DFT results

In the lab, MgTi2O5 (Cmcm) shows a formation enthalpy of -2509 kJ/mol, or -3.251 eV/atom (298 K, NIST-JANAF thermochemical tables). At the HSE06 level, karrooite (MgTi2O5) (space group Cmcm) shows an energy of formation of -3.16 eV per atom.

According to PBEsol, Ba2PtSi (barium platinum silicide) (space group R3m) has a resistivity at 300 K of 77.6 μΩ cm.

According to HSE06, RuPt3 (space group I4/mmm) has a density of states within about 0.2 eV of the Fermi level of 0.807 states/eV per atom and a mean Fermi velocity of 4.869 10⁵ m/s.

According to PET-OMat-S (machine-learned potential), Pb3Sn2SeTe4 (space group R-3m) (+0.8% biaxial strain in the (11-20) plane) (remark: without LO-TO splitting) has a top optical phonon of 136 cm⁻¹.

At the r2SCAN level, intermetallic RuIr3 (space group I4/mmm) shows a density of states within about 0.2 eV of the Fermi level of 0.875 states/eV per atom, a mean Fermi velocity of 6.618 10⁵ m/s, a Drude plasma energy (mean over directions) of 10.10 eV, a Drude plasma energy (in the basal plane) of 10.20 eV, a Drude plasma energy (along c) of 9.904 eV and a resistivity times mean free path, ρλ (mean over directions) of 4.000 10⁻¹⁶ Ω m².

At the DD-r2SCANH level, InVO4 (indium vanadium oxide) (space group P2/c) (on the lattice of InTaO4) shows a calculated band gap of 3.10 eV.

According to PET-OMAD-S (machine-learned potential), NaLiV2S4 (space group P-3m1) has an elastic constant C44 of 46.55 GPa, a Poisson's ratio (Hill average) of 0.234, a longitudinal speed of sound in a polycrystal of 6.536 km/s, a transverse speed of sound in a polycrystal of 3.852 km/s and an elastic Debye temperature of 515.9 K.

At the PET-OMat-S (machine-learned potential) level, SnSiGe2 (space group P-4m2) (-1.5% biaxial strain in the (001) plane) shows a volume of 25.3 Å³ per atom.

At the MACE-MPA-0 (machine-learned potential) level, SiGe3 (space group R3m) (+3% biaxial strain in the (0001) plane) shows a volume of 23.6 Å³ per atom.

According to EAM (force field), NiAg (space group R-3m) has an elastic constant C44 of 34.98 GPa, a Poisson's ratio (Hill average) of 0.354, a longitudinal speed of sound in a polycrystal of 4.180 km/s, a transverse speed of sound in a polycrystal of 1.989 km/s and an elastic Debye temperature of 273.3 K.

According to r2SCAN, Pd7Zn (space group Fm-3m) has a resistivity at 300 K of 10.7 μΩ cm.

According to HSE06, Zr2RuSi2 (zirconium ruthenium silicide) (space group Immm) (-0.5% uniaxial strain along [001]) has a calculated band gap of 0.00 eV.

According to r2SCAN, ScRhNiCd (space group F-43m) has a density of states within about 0.2 eV of the Fermi level of 0.573 states/eV per atom and a mean Fermi velocity of 3.591 10⁵ m/s.

According to PET-MAD-S 1.6 (machine-learned potential), intermetallic BaSrIn2 (space group P4/mmm) has a shear modulus (Hill average) of 17.61 GPa, a Young's modulus (Hill average) of 43.49 GPa, an elastic constant C11 of 38.66 GPa, an elastic constant C12 of 22.36 GPa, an elastic constant C13 of 19.79 GPa and an elastic constant C33 of 44.80 GPa.

At the HSE12s level, intermetallic LaAu2ZnGa (space group I-4m2) shows a calculated band gap of 0.00 eV.

At the r2SCAN+rVV10 level, TaReS2Se2 (space group P3m1) shows an energy of formation of -0.69 eV per atom.